First-principles data

## Cu2NiTaTi (P4/nmm)
EAM (force field) results
remark: doubtful: it relaxed to a cell whose proportions differ from the given one's by over 8%
mean atomic volume: 14 Å3/atom

## In3SiSn4 (Cmmm)
r2SCAN results
mean atomic volume: 26 Å3/atom

## C8H9NOS (P-1)
HSE06+D3 results
mean atomic volume: 10 Å3/atom
lab value: volume = 10.35 Å³/atom (223 K, diffraction)

## CaMgV4O10 (Amm2)
Hartree-Fock results
mean atomic volume: 14 Å3/atom

## trippkeite (copper(II) metaarsenite), -0.75% biaxial strain in the (110) plane
r2SCAN+D3(BJ) results
mean atomic volume: 14 Å3/atom
lab value: unstrained CuAs2O4 (P42/mbc): volume = 14.69 Å³/atom (diffraction)

## Co3Ni7 (Amm2), -1% uniaxial strain along [100]
PET-OMat-S (machine-learned potential) results
mean atomic volume: 11 Å3/atom

## PtPdLa2Ge2N2 (P-4m2), +1.6% uniaxial strain along [110]
PET-OMat-S (machine-learned potential) results
mean atomic volume: 18 Å3/atom

## GaKSe2 (I-42d)
PBEsol results
mean atomic volume: 28 Å3/atom

## TiNb3Co7Cu (R3m)
r2SCAN results
mean atomic volume: 12 Å3/atom

## C16H6F4N2O2 (P2_1/c), at 6 GPa
HSE06+D3(BJ) results
remark: doubtful: the cell isn't fully relaxed
mean atomic volume: 8 Å3/atom
lab value: C16H6F4N2O2 (P21/c) at ambient pressure: volume = 10.29 Å³/atom (100 K, diffraction)

## Sn2Ni2Ag7Sb (P-3m1), at 12 GPa
SevenNet-l3i5 (machine-learned potential) results
mean atomic volume: 16 Å3/atom

## cubic perovskite SrNbO3 (Pm-3m), +1% biaxial strain in the (001) plane
r2SCAN results
mean atomic volume: 13 Å3/atom
lab value: unstrained SrNbO3 (Pnma): volume = 13.07 Å³/atom (diffraction)

## Ta2ZrC3 (Immm)
PET-OMAD-S (machine-learned potential) results
mean atomic volume: 11 Å3/atom

## In7Ti (Fm-3m)
PBEsol results
mean atomic volume: 23 Å3/atom

## ZrTi4O10 (P-3m1)
rVV10 results
mean atomic volume: 12 Å3/atom

## Cu3IrSc4 (I4/mmm), I4/mmm order with 42% unlike pairs
r2SCAN+rVV10 results
mean atomic volume: 17 Å3/atom

## Nb7Ge (Pm-3)
r2SCAN+rVV10 results
mean atomic volume: 18 Å3/atom

## Sn4CdSe5 (I4/m), -1.5% biaxial strain in the (001) plane
rMS-RPBEl results
remark: doubtful: the cells may differ in a second way, such as a distortion that only some of them made, so their differences needn't come from the stated change
mean atomic volume: 26 Å3/atom

## PdCs2Te2 (Immm)
PBEsol results
mean atomic volume: 37 Å3/atom

## ordered SrPt2Sn0.5Ge0.5Si (P-4m2), at 16 GPa
PET-MAD-S 1.6 (machine-learned potential) results
mean atomic volume: 18 Å3/atom

## Bi2Ge3O9 (P6_3/m), -2.4% biaxial strain in the (11-20) plane
rev-vdW-DF2 results
mean atomic volume: 15 Å3/atom
lab value: unstrained Bi2Ge3O9 (P63/m): volume = 14.86 Å³/atom (diffraction)

## carbon dioxide (CO2) (P4_2/mnm)
optB88-vdW results
mean atomic volume: 14 Å3/atom
lab value: CO2 (Pa-3): volume = 14.82 Å³/atom (150 K, diffraction)

## In2MoTi3 (Cmmm)
SevenNet-l3i5 (machine-learned potential) results
remark: doubtful: it relaxed to a cell whose proportions differ from the given one's by over 8%
mean atomic volume: 18 Å3/atom

## downeyite (selenium dioxide)
HSE06+D3 results
mean atomic volume: 15 Å3/atom
lab value: volume = 14.75 Å³/atom (286 K, diffraction)